First-principles data

Ca3PBrCl2 in P4/mmm
functional: PET-OMAD-S (machine-learned potential)
volume: 26.2 Å³ per atom

Hf-Co-Ga compound HfCo₂Ga₅ in #139
functional: MACE-MPA-0 (machine-learned potential)
volume: 14.7 Å³ per atom

copper aluminum selenide CuAl₂Se₄ in #121
functional: r²SCAN
volume: 23.4 Å³ per atom

PbSbO2Cl in Cmcm
functional: PBE0
volume: 19.0 Å³ per atom
experimental value: volume = 18.69 Å³/atom (diffraction)

Au2HgSiSTeSe2 in Cm
functional: optPBE-vdW
remark: doubtful: it relaxed to a cell whose proportions differ from the given one's by over 8%
volume: 27.3 Å³ per atom

ordered Tl₂S₀.₅Se₀.₅ in #2
functional: HSEsol
volume: 30.6 Å³ per atom

Ba-Cd compound BaCd₂ in #74
functional: PET-MAD-S 1.6 (machine-learned potential)
volume: 31.4 Å³ per atom

Mg2Sc2MnS6 in C2/m
functional: PET-OMat-S (machine-learned potential)
volume: 19.6 Å³ per atom

Sn₃GaAl₂Ag₂Ba₂ in #5
functional: r²SCAN
volume: 26.1 Å³ per atom

ordered Ba₀.₂₅Sr₀.₇₅Se₀.₇₅Te₀.₂₅ in #47
functional: GGA-PBEsol
volume: 32.7 Å³ per atom

nickel palladium silicide NiPdSi₂ in #99
functional: HSE06
volume: 12.7 Å³ per atom

Pt₂GeSi₂ in #11
functional: GGA-PBEsol
volume: 16.9 Å³ per atom

ZrTi2SnSe8 in P2
functional: r2SCAN+D3(BJ)
volume: 24.1 Å³ per atom

SnRaLiNaSe₄ in #82
functional: MS-PBEl
volume: 30.2 Å³ per atom

ordered Ba₀.₅Sr₂.₅Ti₂O₇ in #65
functional: HSE06
volume: 13.0 Å³ per atom

magnesium aluminum boride MgAlB₄ in #191
functional: r²SCAN
volume: 8.9 Å³ per atom